Calculated properties

According to optB88-vdW, TiTaRu2 (space group P4/mmm) (biaxial ε∥ = +2%, (110) plane) has a D(E) averaged from about 0.2 eV below to about 0.2 eV above EF of 0.795 states/eV per atom and an average Fermi velocity of 3.605 10⁵ m/s.
At the PBE level, Sr2TiPbO6 (space group Fm-3m) (remark: doubtful) shows a hole effective mass mh* harmonically averaged over directions of 1.188 m₀.
At the PBE level, HfWO5 (space group Pmm2) shows a formation energy per atom of -2.5 eV per atom.
At the PBEsol level, BiSbSTe2 (space group Pm) shows a length of lattice vector a of 7.257 Å, a b of 4.196 Å, a lattice constant c of 10.38 Å, a mass per unit volume of 6.715 g/cm3, an average nearest-neighbor distance ⟨dNN⟩ of 2.826 Å and a β (conventional cell) of 104.7 degrees.
At the PET-OMAD-S (machine-learned potential) level, VSiC2 (space group P3m1) (biaxial ε∥ = +0.8%, (0001) plane) shows an E_strained − E_unstrained of 1.739 meV atom⁻¹ and a mean in-plane stress σ∥ (positive = tensile) of 3.202 GPa.
According to SevenNet-l3i5 (machine-learned potential), Ag2CuIn (space group Pmm2) has a polycrystalline shear modulus in the Voigt-Reuss-Hill approximation of 14.46 GPa and a VRH Young's modulus of 41.27 GPa.
At the PBE level, ZrAl2Sn (space group Pmm2) (+2% uniaxial strain along [100], other dimensions held) shows an average nearest-neighbor distance ⟨dNN⟩ of 2.980 Å, a shortest Al nearest-neighbour distance of 2.962 Å and a largest Al–ligand distance in the first coordination shell of 3.139 Å.
At the MACE-MPA-0 (machine-learned potential) level, CoPt2Cu (space group Pmmm) shows a formation energy per atom of -0.1 eV per atom.
At the r2SCAN level, GaTa (space group P63/mmc) shows an average Fermi velocity of 4.116 10⁵ m/s.
According to MACE-MPA-0+D3(BJ) (machine-learned potential), Y3Si6N11 (space group P4bm) has a mean atomic volume of 12 Å^3/atom.
According to HSE06@PBE, an ultrathin sheet of MgP2SnS6 (in-plane strain: -0.8%, biaxial) has a theoretical smallest valence-to-conduction band gap at the same k-point of 3.138 eV.
According to PBEsol, RuOS (space group Pmn21) ((001) plane strained biaxially by +1.6%, remaining dimensions unchanged) has an average nearest-neighbor distance ⟨dNN⟩ of 1.888 Å, a shortest Ru nearest-neighbour distance of 2.184 Å and a largest Ru–ligand distance in the first coordination shell of 2.297 Å.
At the PBE+D3(BJ) level, MoReS4 (space group P-3m1) shows a formation energy per atom of -0.7 eV per atom.
At the SevenNet-0 (machine-learned potential) level, orthorhombic OsB2 shows a mean atomic volume of 9 Å^3/atom. Experimentally, it has a volume of 9.14 Å³/atom (diffraction).
At the HSE06@PBE level, Na2MoO4 (space group Fd-3m) (biaxial ε∥ = +1%, (001) plane) shows a theoretical band gap of 6.3 eV. Experimentally, unstrained Na2MoO4 (Fd-3m) has an optical gap of 4.57 eV (absorption edge from [F(R)hv]^2 plot, UV-Vis diffuse reflectance).
At the MS2 level, B5P3As2 (space group R3m) (-1.5% uniaxial strain along [0001]) shows a theoretical band gap of 1.5 eV.
At the SevenNet-0 (machine-learned potential) level, Ge3N2P2 (space group Pm) (biaxial ε∥ = -2%, (001) plane) shows a mean atomic volume of 16 Å^3/atom.
At the PBE+D3(BJ) level, Na6PBi (space group R-3m) ((0001) plane strained biaxially by +3.6%, remaining dimensions unchanged) shows an E_strained − E_unstrained of 11.55 meV atom⁻¹ and a mean in-plane stress σ∥ (positive = tensile) of 2.040 GPa.
At the PET-MAD-S 1.6 (machine-learned potential) level, Sn (space group Fd-3m) (pressure: 8 GPa) shows a polycrystalline shear modulus in the Voigt-Reuss-Hill approximation of 11.65 GPa, a VRH Young's modulus of 33.28 GPa, an elastic stiffness constant C11 of 84.96 GPa, an elastic stiffness constant C12 of 73.10 GPa and an elastic stiffness constant C44 of 18.27 GPa. Experiment gives Sn (Fd-3m) at ambient pressure a C11 of 69 GPa (semiconducting form). Experiment gives Sn (gray tin, Fd-3m) at ambient pressure a C12 of 29.3 GPa and a C44 of 36.2 GPa. Experiment gives Sn (tetragonal, I41/amd) at ambient pressure a shear modulus of 18.4 GPa. Experiment gives Sn (β, I41/amd) at ambient pressure a Young's modulus of 54 GPa.
According to PBE, Be4AgZn (space group F-43m) has a D(E) averaged from about 0.2 eV below to about 0.2 eV above EF of 0.150 states/eV per atom.
According to PBE+D3(BJ), Bi2SbSe3 (space group P3m1) (biaxial ε∥ = -1%, (0001) plane) has a relative change in the (0001) interplanar spacing of 1.195 %.
At the LDA level, Pt3Pd4NiSi8 (space group Pm) (-3% uniaxial strain along [100]) shows a largest Pt–ligand distance in the first coordination shell of 2.904 Å and an average strain perpendicular to the loading direction of 1.083 %.
At the SevenNet-0 (machine-learned potential) level, Al5P2As2Sb (space group R3m) shows a polycrystalline shear modulus in the Voigt-Reuss-Hill approximation of 31.40 GPa, a VRH Young's modulus of 82.04 GPa, an elastic stiffness constant C11 of 116.7 GPa, an elastic stiffness constant C12 of 48.87 GPa, an elastic stiffness constant C13 of 43.85 GPa and an elastic stiffness constant C33 of 129.5 GPa.
At the PBE level, Ta2O5 (space group Cmmm) (+2% biaxial strain in the (100) plane, other dimensions held) (remark: doubtful) shows a hole effective mass mh* harmonically averaged over directions of 2.347 m₀.